Computed values

Calculations on TiAl3-type NbGa3 with PET-OMat-S (machine-learned potential) yield a volume of 16.1 Å^3/atom. Experimentally, it has a volume of 15.69 Å³/atom (diffraction).
With GGA-PBEsol, we obtain for Zn4SnSb (space group #123) a volume of 21.1 Å^3/atom.
Calculations on Al4N3P (space group #8) with HISS yield a volume of 12.4 Å^3/atom.
Calculations on In2GaAlSb4 (space group #156) with GGA-PBEsol yield a volume of 31.7 Å^3/atom.
Calculations on Au2HgSiS3Se (space group #8) with r2SCAN meta-GGA yield a volume of 23.9 Å^3/atom.
Calculations on HfSn2S3Se3 (space group #146) with HSE06+D3(BJ) yield a volume of 23.3 Å^3/atom.
With GGA-PBEsol, we obtain for Y2Se2Te (space group Immm) a volume of 30.9 Å^3/atom.
With r2SCAN meta-GGA, we obtain for In2AlGaTe2Se2 (space group #1) a volume of 30.1 Å^3/atom.
With optB88-vdW, we obtain for WPtS3Se (space group Cm) a volume of 20.4 Å^3/atom.
With r2SCAN meta-GGA, we obtain for Mg2HgZnTe4 (space group #25) a volume of 32.8 Å^3/atom.
Calculations on Sc2GaAlN4 (space group #12) with GGA-PBEsol yield a volume of 10.0 Å^3/atom.
With r2SCAN meta-GGA, we obtain for SnSiS4 (space group #82) a volume of 25.4 Å^3/atom.
With mBEEF, we obtain for CaWS4 (space group #88) a volume of 25.4 Å^3/atom.
With GGA-PBEsol, we obtain for In2BiSb3Te2 (space group #1) a volume of 30.0 Å^3/atom.
Calculations on permingeatite (Cu3SbSe4) with HISS yield a volume of 22.7 Å^3/atom. As measured, it has a volume of 22.59 Å³/atom (diffraction).
Calculations on NbPd (space group #123) with r2SCAN meta-GGA yield a volume of 16.1 Å^3/atom.